{"formula": "Hg1 S2 Zn1", "sg": "P2, monoclinic", "xc": "DFT (PBEsol)", "calculated E_g (direct) [eV]": 0.546}
{"formula": "Hf4 Si5 Ti4", "sg": "Cmmm, orthorhombic", "xc": "WC", "near-Fermi-level density of states (DOS, window half-width ≈ 0.4 eV) [states/eV per atom]": 0.844}
{"formula": "O8 Si1 Ti1 Zr2", "sg": "Cmmm, orthorhombic", "xc": "optB88-vdW", "remark": "doubtful", "electron effective mass m* [m0]": 1.56}
{"formula": "O8 Si2 Sn1 Ti1", "sg": "I4̄m2, tetragonal", "xc": "DFT (PBEsol)", "average volume per atom [Å^3/atom]": 10.2}
{"formula": "InAlSb2", "sg": "P-4m2", "xc": "DFT (r2SCAN)", "electron effective mass m* [m0]": 0.06}
{"formula": "Pb4Nb2O9", "sg": "P-3m1", "case": "at 4 GPa", "xc": "DFT (r2SCAN)", "average volume per atom [Å^3/atom]": 15.3}
{"formula": "Al3 Ga1 O8 Zn2", "sg": "Cm, monoclinic", "xc": "DFT (LDA)", "remark": "doubtful", "m_h* (harmonic average over directions) [m0]": 1.482}
{"formula": "Ruddlesden-Popper Ba₃Zr₂S₇", "sg": "I4/mmm, tetragonal", "xc": "DFT (PBEsol)", "m_h* (harmonic average over directions) [m0]": 0.761}
{"formula": "Ge3 Pb3 Sn2", "sg": "Pm, monoclinic", "xc": "SevenNet-0 (machine-learned potential)", "average volume per atom [Å^3/atom]": 34.7}
{"formula": "Ge1 Hf1 Si1 V1", "sg": "Pmm2, orthorhombic", "xc": "PET-OMAD-S (machine-learned potential)", "remark": "without LO-TO splitting", "highest phonon wavenumber at q = 0 (without LO–TO splitting) [cm-1]": 356}
{"formula": "CdHgS2", "sg": "R3m", "case": "+0.5% uniaxial strain along [11-20]", "xc": "PET-MAD-S 1.6 (machine-learned potential)", "remark": "without LO-TO splitting", "highest phonon wavenumber at q = 0 (without LO–TO splitting) [cm-1]": 289}
{"formula": "In2Cr2Ga2O9", "sg": "Pbam", "xc": "PBE+U", "total magnetic moment per atom [μB/atom]": 0.40}
{"formula": "Ga1 In1 Sb2", "sg": "P3m1, trigonal", "xc": "DFT (PBE)", "unit-cell parameter a [Å]": 4.530, "cell parameter along the c axis [Å]": 7.481, "density [g/cm³]": 5.346, "average nearest-neighbor distance [Å]": 2.745}
{"formula": "Hf1 Te6 V1 Zr1", "sg": "P3m1, trigonal", "case": "ε = +4.5% along [11̄00], all other strain components zero", "xc": "PBE+D3(BJ)", "total magnetic moment per atom [μB/atom]": 0.14}
{"formula": "Ag1 Sb1 Te2", "sg": "P4₂/mmc, tetragonal", "xc": "MACE-MPA-0 (machine-learned potential)", "total-energy difference E − E_P4/mmm [meV per atom]": 69.72}
{"formula": "Cu2ZnSnS4", "sg": "I-4", "xc": "hybrid DFT (HSE06)", "calculated bandgap [eV]": 1.35}
{"formula": "Ag", "sg": "R3̄m, rhombohedral", "xc": "SCC-DFTB (tight binding)", "average volume per atom [Å^3/atom]": 19.3, "experiment": "Ag (Fm-3m): volume = 17.05 Å³/atom (293 K, diffraction)"}
{"formula": "Ag1 Cu1 In4", "sg": "I422, tetragonal", "xc": "WC", "remark": "doubtful: the k-mesh, or the interpolation on it, may be too coarse", "near-Fermi-level density of states (DOS, window half-width ≈ 0.2 eV) [states/eV per atom]": 0.388}
{"formula": "Hf1 Mg1 O6 Sr1 Zr1", "sg": "Pmm2, orthorhombic", "case": "under an applied pressure of 4 GPa", "xc": "HSE06@PBE", "calculated bandgap [eV]": 4.46}
{"formula": "Co1 Fe1 Ni1 Pt1", "sg": "Pmmm, orthorhombic", "xc": "DFT (PBE)", "density [g/cm³]": 12.30, "average nearest-neighbor distance [Å]": 2.578, "unit-cell parameter a [Å]": 3.637, "unit cell dimension b [Å]": 3.655, "cell parameter along the c axis [Å]": 3.743, "average Co-site bond length (12 nearest neighbors) [Å]": 2.601}
{"formula": "C1 N2 Nb6", "sg": "P3̄1c, trigonal", "xc": "MACE-MPA-0 (machine-learned potential)", "incompressibility [GPa]": 252}
{"formula": "Al2 Co1 Ni1", "sg": "P4/mmm, tetragonal", "case": "+1% (001) biaxial strain", "xc": "DFT (LDA)", "remark": "doubtful: a missing or small moment may come from starting with too little spin, or none", "near-Fermi-level density of states (DOS, window half-width ≈ 0.2 eV) [states/eV per atom]": 0.640, "mean magnitude of the group velocity on the Fermi surface [10⁵ m/s]": 3.560}
{"formula": "Sn2 Y1", "sg": "Cmce, orthorhombic", "case": "in the YPb₂ lattice", "xc": "DFT (PBEsol)", "near-Fermi-level density of states (DOS, window half-width ≈ 0.4 eV) [states/eV per atom]": 0.682}
{"formula": "Nb5P6", "sg": "P63/mcm", "case": "-0.75% biaxial strain in the (0001) plane", "xc": "PET-MAD-S 1.6 (machine-learned potential)", "energy difference ΔE with respect to the unstrained lattice [meV per atom]": 1.154, "average in-plane stress (tensile positive) [GPa]": -1.466}